Computed values

| crystal | space group | experiment | theory | result |
|---|---|---|---|---|
| ZnBeS2 | R3m | - | HSE06 | theoretical smallest direct band-gap energy Eg,dir 4.48 eV |
| hexagonal InGaO3 | P6_3/mmc, hexagonal | InGaO3 (β-Ga2O3 type, C2/m): band gap 3.3 eV (approximate) | HSE06 | theoretical smallest direct band-gap energy Eg,dir 3.55 eV |
| AlSiCN | Pmn21 | - | HSE06 | theoretical smallest direct band-gap energy Eg,dir 4.78 eV |
| Sb8Se3S9 | P-1, triclinic | - | HSE06+D3 | theoretical smallest direct band-gap energy Eg,dir 1.63 eV; theoretical band gap including spin-orbit coupling 1.53 eV; volumetric mass density 5.28 g cm⁻³; signed distance to the hull of all other phases (positive above) 3 meV per atom |
| InSiTe3 | P6_3/mcm, hexagonal | - | HSE06 | theoretical smallest direct band-gap energy Eg,dir 1.28 eV; theoretical band gap including spin-orbit coupling 1.03 eV |
| monteponite (cadmium oxide) | - | smallest direct gap 2.3 eV (approximate) | HSE06 | theoretical smallest direct band-gap energy Eg,dir 2.27 eV |
| Li2SiO3 | Cmc21 | - | HSE06 | theoretical smallest direct band-gap energy Eg,dir 7.50 eV |
| BiInO4 | Cmmm | - | HSE06 | theoretical smallest direct band-gap energy Eg,dir 0.73 eV; theoretical band gap including spin-orbit coupling 0.78 eV |
| Al5C3N | P6_3/mmc, hexagonal | - | HSE06 | theoretical smallest direct band-gap energy Eg,dir 3.07 eV |
| příbramite (CuSbSe2) | Pnma | optical gap 1.05 eV (orthorhombic, single crystal, solvothermally grown) | HSE06 | theoretical smallest direct band-gap energy Eg,dir 1.30 eV; theoretical band gap including spin-orbit coupling 1.16 eV |
| dibromodichlorosilane | P2_1/c, monoclinic | - | HSE06 | theoretical smallest direct band-gap energy Eg,dir 5.95 eV; theoretical band gap including spin-orbit coupling 5.85 eV |
| Bi2O2(TeO3) | Aem2, orthorhombic | band gap 3.21 eV, density 7.78 g/cm³ (smirnite, specific gravity) | HSE06+D3 | theoretical smallest direct band-gap energy Eg,dir 3.16 eV; theoretical band gap including spin-orbit coupling 3.08 eV; volumetric mass density 8.13 g cm⁻³; signed distance to the hull of all other phases (positive above) -23 meV per atom |